* yttrium monoselenide (YSe) [No. 221]: r2SCAN volume per atom 22 Å³/atom; vs observed: YSe (Fm-3m): volume 23.76 Å³/atom (diffraction)
* C3F6 [No. 2], at 2 GPa: r²SCAN+D3(BJ) longest F–neighbour distance in the first coordination sphere 1.347 Å, dilatation ΔV/V -11.37 %
* TiRhCoGe [No. 160], -1.6% biaxial strain in the (0001) plane: PBEsol+DMFT largest lasting magnetic moment of any d shell in the paramagnetic regime 0.898 μB, largest instantaneous d-shell magnetic moment 1.548 μB, effective mass enhancement 2.422
* MgHg5SeTe5 [No. 156], -1.5% uniaxial strain along [1-100]: LAK energy difference ΔE with respect to the unstrained lattice 0.877 meV atom⁻¹, axial stress under uniaxial loading (tensile positive) -0.533 GPa
* Zr7W6O30 [No. 143]: r2SCAN (remark: doubtful: the result may have an error that comes from the set-up or the analysis) Zr-site bond distance averaged over the first neighbor shell 2.071 Å
* K2Al2Se3S [No. 6]: MACE-MPA-0 (machine-learned potential) heat of formation -1.2 eV per atom
* C4H8N2O3 [No. 4], at 2 GPa: HSE06+D3 longest O–neighbour distance in the first coordination sphere 1.260 Å, dilatation ΔV/V -7.030 %
* Hf4NbN4 [No. 87]: HSE06 calculated bandgap energy 0.0 eV
* SrAsH [No. 160], -1.5% biaxial strain in the (0001) plane: PBEsol electron effective mass 0.33 m_0
* Ti6O [No. 162], -3.6% biaxial strain in the (11-20) plane: HSE06 calculated bandgap energy 0.0 eV
* ZrAu4 [No. 87]: HSE06 volume per atom 18 Å³/atom
* WMoRuCo [No. 25]: vdW-DF-cx (remark: doubtful: it includes the strain energy of another functional's geometry) heat of formation 0.1 eV per atom